Calculated properties

Formula; Space group; Case; Method; Remark; Result; experiment
Pb₃S₂Se(110) surface; I4/mmm; 6.0 Å film; GGA-PBEsol; -; IP 4.36 eV; -
zinc blende hafnium monocarbide(110) surface; -; 5.3 Å film; r²SCAN; -; E_vac − E_F 3.34 eV; HfC (Fm-3m): work function = 3.4 eV
SnSiGe2; R3m; -; r²SCAN; -; mean density of states in a window of roughly ±0.4 eV centred on E_F 0.042 states/eV per atom; -
Sn₂Zn₂Ba(100) surface; P4/nmm; 7.1 Å film; GGA-PBEsol; -; mean density of states in a window of roughly ±0.2 eV centred on E_F 0.417 states/eV per atom; -
rutile stannic oxide; -; neutral Oᵢ center, 24-atom cell; GGA-PBE; -; maximum host-atom displacement 0.726 Å; -
AlGaAu; I-4m2; neutral Al_Ga center, under +4.5% of biaxial strain in the (001) plane, 24-atom cell, from the pure elements; PET-OMAD-S (machine-learned potential); -; energy of formation -0.26 eV; -
GaIn₂Sb₃(010) surface; Imm2; 20.3 Å film; r²SCAN; -; IP 4.62 eV; -
PbSiCSn; Cm; -; MS2; doubtful: it includes the strain energy of another functional's geometry; enthalpy of formation 0.61 eV/atom; -
MgZnO2; R-3m; -; GGA-PBE; -; computed smallest valence-to-conduction band gap at the same k-point 2.756 eV; MgZnO2 (alloy, P63mc): band gap = 4.5 eV (film)
ordered In₀.₃₇₅Al₀.₆₂₅Sb; Pm; neutral Al_Sb center (site 8 of 8), 32-atom cell; GGA-PBEsol; -; computed HOMO-LUMO gap 0.000 eV; -
CuAu-type In₀.₅Ga₀.₅As; -; neutral Ga_As center, 32-atom cell; GGA-PBEsol; -; "mean radial shift ⟨Δr⟩ of the defect's first neighbours (negative if inward) -0.026 Å; maximum host-atom displacement 0.193 Å"; -
LiC; Immm; -; r²SCAN; -; static dielectric constant 6.1; -